DFT results

- trigonal SrZn$_{2}$P$_{2}$ (P-3m1, No. 164): DFT-r2SCAN B$_{0}$ 70 GPa
- rhombohedral Rb$_{3}$Ag$_{3}$Sb$_{2}$ (R-3m, No. 166): r2SCAN+rVV10 B$_{0}$ 22 GPa
- hexagonal CsMgI$_{3}$ (P6$_{3}$/mmc, No. 194): r2SCAN+rVV10 B$_{0}$ 15 GPa
- cuprite (Cu$_{2}$O): DFT-r2SCAN B$_{0}$ 127 GPa [measured: bulk modulus = 114.4 GPa (cubic cuprite-type)]